Simulation summary

formula  symmetry  case  theory  formation energy from the elements [eV per atom]  lab value
orthorhombic CaIrSn  Pnma  -  r2SCAN+rVV10  -0.64  -
orthorhombic cobalt antimony sulfide  Pca21  NSP calculation  r2SCAN+rVV10  -0.38  -
triclinic Zn16PtSi15O48  P1  -  DFT (r2SCAN)  -2.33  -
cubic Zr2RuOs  Fm-3m  -  DFT (r2SCAN)  -0.68  -
tetragonal SnMoO4  I41md  -  DFT (r2SCAN)  -1.93  -
CuBeGaTe3  Cm  -  DFT (r2SCAN)  -0.36  -
PtPb  P63/mmc  -  DFT (r2SCAN)  -0.31  formation enthalpy = -69 kJ/mol (give or take 0.034, by direct synthesis calorimetry)
monoclinic Ca8Y7Bi8TiSe32  C2/m  -  HSEsol  -1.49  -
cubic Ti2WIn  Fm-3m  -  DFT (r2SCAN)  -0.11  -
monoclinic ScAu4  P21/m  NSP calculation  DFT (r2SCAN)  -0.56  ScAu4 (I4/m): formation enthalpy = -0.5939 eV/atom (high-temperature direct synthesis calorimetry)
Zn2SiO4-III  Pnma  -  hybrid DFT (HSE06)  -2.17  Zn2SiO4 (willemite, R-3): formation enthalpy = -1644 kJ/mol, or -2.434 eV/atom (298 K)
Heusler Ru2MnSi  -  -  DFT (r2SCAN)  -0.57  -
In31TcTe16S32  P1  -  r2SCAN+rVV10  -0.59  -
monoclinic AgMg2InS4  Cm  -  r2SCAN+rVV10  -1.07  -
tetragonal Ba2HfTiO6  P4mm  -  hybrid DFT (HSE06)  -3.34  -
Pb7HgTi12O32  Cm  -  HSE06+D3  -2.51  -
tetragonal Ta4ZnB  P4/nbm  -  DFT (r2SCAN)  -0.25  -
Y2Ni16Zn  R3m  -  DFT (r2SCAN)  -0.19  -
orthorhombic TcAl2  Immm  -  DFT (r2SCAN)  -0.46  -
Ta2WRe  Fm-3m  -  revTPSS  -0.28  -
monoclinic Ba24Sr11CuO36  Pm  -  r2SCAN0  -2.73  -
orthorhombic Ca2NiPtP2  Pmc21  -  r2SCANh  -1.19  -
orthorhombic Dy3Ni4Sn4  Immm  -  DFT (r2SCAN)  -0.58  -
tetragonal Fe5AlSi4  P4/mmm  -  DFT (PBEsol)  -0.60  -